Relaxed structures from a DFT study of Nb on Ga's site in GaN (P63mc)

They can include metastable forms, forms that only their symmetry keeps from distorting, and reference structures, such as a clean host or a free molecule. Many lattices were held, and may come from another functional.

A supercell with the defect (35 Ga, 36 N and 1 Nb atoms, charge +1, net moment 1 μB), relaxed in r2SCAN:
72
Lattice="9.567 0 0 4.7835 8.2853 0 0 0 10.3854" pbc="T T T"
Ga 3.231 1.854 0.019
Ga 6.323 1.854 0.019
Ga 4.794 4.607 0.002
Ga 7.96 4.631 0.008
Ga 11.195 4.632 0.019
Ga 6.396 7.339 0.008
Ga 12.74 7.308 0.019
Ga 9.569 7.365 0.004
N 3.182 1.84 1.965
N 6.369 1.84 1.965
N 9.552 1.833 1.961
N 4.784 4.602 1.953
N 7.972 4.602 1.955
N 11.157 4.596 1.965
N 6.377 7.365 1.954
N 9.566 7.364 1.955
N 12.751 7.357 1.965
Ga 1.599 0.907 2.616
Ga 4.776 0.914 2.607
Ga 7.943 0.903 2.625
Ga 3.192 3.684 2.604
Ga 6.374 3.684 2.602
Ga 9.558 3.693 2.616
Ga 4.783 6.438 2.602
Ga 7.975 6.446 2.6
Ga 11.152 6.44 2.608
N 7.974 6.445 4.549
N 1.592 0.922 4.568
N 4.783 0.918 4.555
N 7.973 0.92 4.57
N 3.193 3.684 4.553
N 6.377 3.683 4.552
N 9.568 3.679 4.568
N 4.784 6.442 4.552
N 11.159 6.445 4.556
Ga 3.196 1.847 5.186
Ga 6.37 1.846 5.19
Ga 9.566 1.841 5.205
Ga 4.785 4.603 5.195
Ga 7.966 4.607 5.186
Ga 11.171 4.605 5.187
Ga 6.378 7.357 5.186
Ga 9.566 7.364 5.195
Ga 12.757 7.354 5.19
N 3.202 1.849 7.14
N 6.373 1.845 7.148
N 7.966 4.608 7.141
N 11.176 4.608 7.141
N 6.38 7.355 7.141
N 12.758 7.357 7.148
N 9.567 1.84 7.199
N 4.787 4.604 7.152
N 9.569 7.365 7.151
Ga 1.631 0.904 7.739
Ga 7.943 0.903 7.744
Ga 9.571 3.721 7.74
Ga 4.783 0.919 7.783
Ga 3.196 3.685 7.788
Ga 6.379 3.685 7.785
Ga 4.787 6.442 7.785
Ga 7.976 6.445 7.779
Ga 11.161 6.444 7.783
N 1.666 0.91 9.713
N 4.781 0.915 9.74
N 7.887 0.87 9.745
N 3.198 3.686 9.749
N 6.39 3.681 9.746
N 9.594 3.749 9.714
N 7.979 6.447 9.737
N 11.156 6.443 9.74
N 4.79 6.453 9.746
Nb 9.535 1.823 10.293

A supercell with the defect (95 Ga, 96 N and 1 Nb atoms, charge +1, net moment 1 μB), relaxed in r2SCAN:
192
Lattice="12.756 0 0 6.378 11.047 0 0 0 15.5782" pbc="T T T"
Ga 6.375 1.846 0.004
Ga 3.248 1.857 0.016
Ga 9.494 1.855 0.018
Ga 4.797 4.612 0.002
Ga 7.971 4.611 0.001
Ga 11.144 4.638 0.005
Ga 14.389 4.644 0.014
Ga 6.383 7.361 0.001
Ga 9.569 7.365 0.002
Ga 12.759 7.369 0.001
Ga 15.946 7.36 0.004
Ga 7.996 10.092 0.005
Ga 11.168 10.126 0.002
Ga 14.341 10.122 0.004
Ga 17.513 10.06 0.016
N 3.185 1.841 1.963
N 6.373 1.842 1.958
N 9.556 1.84 1.963
N 12.742 1.83 1.951
N 4.783 4.602 1.957
N 7.972 4.602 1.955
N 11.16 4.601 1.952
N 14.348 4.598 1.961
N 6.378 7.364 1.955
N 9.567 7.363 1.955
N 12.755 7.361 1.956
N 15.943 7.359 1.958
N 7.972 10.123 1.952
N 11.159 10.126 1.956
N 14.348 10.124 1.958
N 17.533 10.116 1.962
Ga 1.604 0.904 2.612
Ga 4.784 0.917 2.607
Ga 7.959 0.915 2.608
Ga 11.13 0.901 2.62
Ga 3.192 3.683 2.609
Ga 6.377 3.683 2.601
Ga 9.562 3.684 2.606
Ga 12.748 3.694 2.61
Ga 4.784 6.442 2.601
Ga 7.972 6.443 2.6
Ga 11.161 6.447 2.602
Ga 14.348 6.444 2.606
Ga 6.377 9.199 2.605
Ga 9.571 9.202 2.603
Ga 12.753 9.203 2.6
Ga 15.933 9.196 2.608
N 1.594 0.921 4.557
N 4.783 0.921 4.557
N 7.972 0.92 4.558
N 11.161 0.92 4.559
N 3.19 3.682 4.559
N 6.379 3.683 4.554
N 9.569 3.682 4.556
N 12.756 3.681 4.557
N 4.785 6.445 4.553
N 7.973 6.445 4.552
N 11.162 6.442 4.554
N 14.35 6.443 4.557
N 6.379 9.207 4.556
N 9.566 9.206 4.554
N 12.756 9.205 4.553
N 15.944 9.205 4.558
Ga 3.191 1.842 5.201
Ga 6.377 1.843 5.197
Ga 9.563 1.843 5.202
Ga 12.756 1.841 5.201
Ga 4.786 4.604 5.196
Ga 7.972 4.605 5.195
Ga 11.161 4.604 5.201
Ga 14.352 4.603 5.2
Ga 6.379 7.363 5.195
Ga 9.567 7.364 5.195
Ga 12.756 7.365 5.196
Ga 15.946 7.363 5.197
Ga 7.974 10.125 5.201
Ga 11.162 10.126 5.196
Ga 14.348 10.125 5.198
Ga 17.539 10.122 5.202
N 4.784 4.603 7.149
N 7.972 4.603 7.149
N 6.378 7.364 7.149
N 9.566 7.364 7.148
N 12.755 7.365 7.149
N 11.161 10.125 7.149
N 3.186 1.84 7.155
N 6.377 1.842 7.151
N 9.567 1.84 7.155
N 12.754 1.84 7.156
N 11.162 4.601 7.155
N 14.348 4.601 7.154
N 15.945 7.364 7.15
N 7.972 10.128 7.155
N 14.349 10.125 7.151
N 17.538 10.127 7.155
Ga 1.593 0.921 7.796
Ga 4.784 0.919 7.787
Ga 7.97 0.919 7.788
Ga 11.161 0.92 7.796
Ga 3.191 3.684 7.786
Ga 6.378 3.683 7.789
Ga 9.564 3.683 7.788
Ga 12.756 3.681 7.796
Ga 4.784 6.444 7.789
Ga 7.972 6.444 7.788
Ga 11.161 6.446 7.787
Ga 14.349 6.445 7.787
Ga 6.377 9.203 7.788
Ga 9.568 9.204 7.787
Ga 12.755 9.205 7.789
Ga 15.942 9.204 7.789
N 4.787 0.921 9.743
N 7.972 0.921 9.745
N 3.194 3.686 9.742
N 6.38 3.685 9.745
N 9.566 3.684 9.745
N 4.786 6.446 9.745
N 7.974 6.446 9.745
N 11.163 6.447 9.743
N 14.351 6.448 9.742
N 6.378 9.205 9.745
N 9.57 9.207 9.743
N 12.757 9.207 9.745
N 15.944 9.206 9.745
N 1.593 0.924 9.76
N 11.164 0.923 9.76
N 12.757 3.68 9.76
Ga 3.199 1.847 10.373
Ga 6.379 1.844 10.38
Ga 9.56 1.845 10.376
Ga 12.756 1.842 10.395
Ga 4.788 4.606 10.382
Ga 7.972 4.606 10.382
Ga 11.156 4.609 10.374
Ga 14.36 4.61 10.373
Ga 6.379 7.364 10.382
Ga 9.568 7.366 10.379
Ga 12.757 7.367 10.38
Ga 15.947 7.365 10.38
Ga 7.975 10.12 10.374
Ga 11.164 10.128 10.381
Ga 14.35 10.127 10.382
Ga 17.539 10.12 10.376
N 3.203 1.849 12.332
N 6.378 1.845 12.337
N 9.556 1.845 12.34
N 4.787 4.606 12.341
N 7.973 4.604 12.341
N 11.152 4.61 12.333
N 14.364 4.611 12.331
N 6.379 7.365 12.342
N 9.566 7.365 12.337
N 12.757 7.365 12.339
N 15.948 7.364 12.337
N 7.974 10.115 12.335
N 11.162 10.128 12.339
N 14.349 10.126 12.341
N 17.536 10.116 12.34
N 12.754 1.839 12.396
Ga 1.633 0.903 12.932
Ga 11.126 0.901 12.935
Ga 12.759 3.725 12.931
Ga 4.792 0.92 12.974
Ga 7.961 0.918 12.976
Ga 3.197 3.688 12.978
Ga 6.379 3.684 12.978
Ga 9.563 3.686 12.976
Ga 4.785 6.445 12.978
Ga 7.973 6.445 12.977
Ga 11.16 6.452 12.973
Ga 14.354 6.452 12.974
Ga 6.379 9.202 12.976
Ga 9.574 9.201 12.973
Ga 12.755 9.205 12.978
Ga 15.936 9.198 12.976
N 1.674 0.913 14.909
N 4.799 0.918 14.933
N 7.951 0.914 14.934
N 11.065 0.87 14.94
N 3.199 3.689 14.939
N 6.384 3.684 14.937
N 9.575 3.683 14.938
N 12.785 3.749 14.905
N 7.977 6.448 14.935
N 4.788 6.45 14.937
N 11.163 6.454 14.931
N 14.355 6.458 14.932
N 6.381 9.216 14.938
N 9.577 9.202 14.931
N 12.754 9.204 14.935
N 15.928 9.191 14.934
Nb 12.723 1.815 15.476

A supercell with the defect (35 Ga, 36 N and 1 Nb atoms, charge +1, net moment 1 μB), relaxed in HSE06 with r2SCAN's correction to the forces for the k-mesh:
72
Lattice="9.5511 0 0 4.7755 8.2715 0 0 0 10.3603" pbc="T T T"
Ga 3.227 1.853 0.017
Ga 6.314 1.853 0.018
Ga 4.787 4.602 0.001
Ga 7.947 4.626 0.007
Ga 11.178 4.627 0.017
Ga 6.386 7.329 0.007
Ga 12.721 7.299 0.019
Ga 9.555 7.355 0.003
N 4.773 4.593 1.949
N 3.174 1.835 1.96
N 6.356 1.835 1.96
N 9.533 1.828 1.955
N 7.956 4.592 1.95
N 11.136 4.587 1.96
N 9.547 7.349 1.951
N 12.727 7.342 1.961
N 6.363 7.35 1.95
Ga 1.594 0.905 2.607
Ga 4.765 0.911 2.6
Ga 7.927 0.9 2.617
Ga 3.184 3.676 2.596
Ga 6.36 3.676 2.595
Ga 9.54 3.686 2.608
Ga 4.772 6.426 2.595
Ga 7.959 6.433 2.593
Ga 11.131 6.428 2.601
N 4.778 0.919 4.545
N 3.19 3.681 4.542
N 6.369 3.679 4.542
N 4.778 6.434 4.542
N 7.963 6.436 4.539
N 11.143 6.436 4.545
N 1.592 0.923 4.556
N 7.961 0.921 4.559
N 9.554 3.676 4.556
Ga 3.192 1.846 5.173
Ga 6.361 1.845 5.176
Ga 9.552 1.84 5.189
Ga 4.779 4.598 5.181
Ga 7.955 4.601 5.173
Ga 11.154 4.6 5.173
Ga 6.369 7.347 5.173
Ga 12.737 7.345 5.176
Ga 9.552 7.354 5.181
N 3.193 1.844 7.124
N 6.36 1.84 7.132
N 4.776 4.594 7.136
N 7.95 4.598 7.125
N 11.153 4.599 7.124
N 6.366 7.341 7.124
N 12.733 7.343 7.132
N 9.55 7.351 7.134
N 9.547 1.835 7.18
Ga 1.625 0.901 7.718
Ga 7.928 0.9 7.723
Ga 9.552 3.713 7.719
Ga 4.772 0.916 7.763
Ga 3.187 3.677 7.768
Ga 6.366 3.677 7.765
Ga 4.776 6.43 7.765
Ga 7.96 6.433 7.76
Ga 11.139 6.431 7.764
N 1.66 0.913 9.69
N 4.775 0.917 9.718
N 7.883 0.874 9.726
N 3.195 3.683 9.726
N 6.382 3.678 9.723
N 9.581 3.741 9.692
N 4.784 6.445 9.723
N 7.967 6.439 9.715
N 11.14 6.435 9.718
Nb 9.522 1.823 10.269

A supercell with the defect (35 Ga, 36 N and 1 Nb atoms, charge +1, net moment 1 μB), relaxed in PBEsol with r2SCAN's correction to the forces for the k-mesh:
72
Lattice="9.5416 0 0 4.7708 8.2633 0 0 0 10.3637" pbc="T T T"
Ga 3.223 1.853 0.021
Ga 6.307 1.854 0.021
Ga 4.782 4.598 0.003
Ga 7.94 4.62 0.01
Ga 11.166 4.621 0.021
Ga 6.38 7.322 0.009
Ga 9.545 7.349 0.005
Ga 12.709 7.291 0.02
N 9.525 1.825 1.939
N 4.767 4.588 1.949
N 6.357 7.341 1.95
N 3.17 1.833 1.962
N 6.349 1.833 1.961
N 7.947 4.588 1.95
N 11.124 4.581 1.962
N 9.538 7.342 1.951
N 12.714 7.334 1.96
Ga 1.591 0.902 2.607
Ga 4.76 0.909 2.604
Ga 7.921 0.899 2.616
Ga 3.181 3.672 2.6
Ga 6.353 3.673 2.598
Ga 9.529 3.679 2.607
Ga 4.768 6.419 2.598
Ga 7.952 6.427 2.596
Ga 11.119 6.42 2.603
N 4.774 0.918 4.546
N 3.188 3.678 4.544
N 6.363 3.676 4.543
N 4.775 6.428 4.543
N 7.956 6.431 4.54
N 11.133 6.431 4.546
N 1.591 0.923 4.556
N 7.956 0.921 4.557
N 9.546 3.672 4.556
Ga 3.19 1.845 5.176
Ga 6.356 1.844 5.179
Ga 9.544 1.839 5.193
Ga 4.775 4.594 5.186
Ga 7.948 4.597 5.175
Ga 11.143 4.596 5.176
Ga 6.364 7.341 5.176
Ga 9.544 7.348 5.185
Ga 12.725 7.338 5.178
N 3.19 1.842 7.126
N 6.353 1.838 7.132
N 4.771 4.59 7.137
N 7.941 4.594 7.125
N 11.143 4.594 7.126
N 6.36 7.334 7.126
N 9.54 7.343 7.136
N 12.721 7.335 7.132
N 9.539 1.834 7.182
Ga 1.623 0.9 7.724
Ga 7.92 0.899 7.726
Ga 9.543 3.709 7.723
Ga 4.768 0.915 7.768
Ga 3.184 3.674 7.773
Ga 6.359 3.673 7.769
Ga 4.771 6.424 7.769
Ga 7.952 6.426 7.763
Ga 11.128 6.425 7.768
N 1.659 0.913 9.695
N 4.77 0.916 9.72
N 7.868 0.871 9.723
N 3.192 3.68 9.728
N 6.375 3.676 9.724
N 9.57 3.736 9.694
N 4.779 6.439 9.724
N 7.96 6.433 9.716
N 11.128 6.428 9.72
Nb 9.508 1.818 10.262
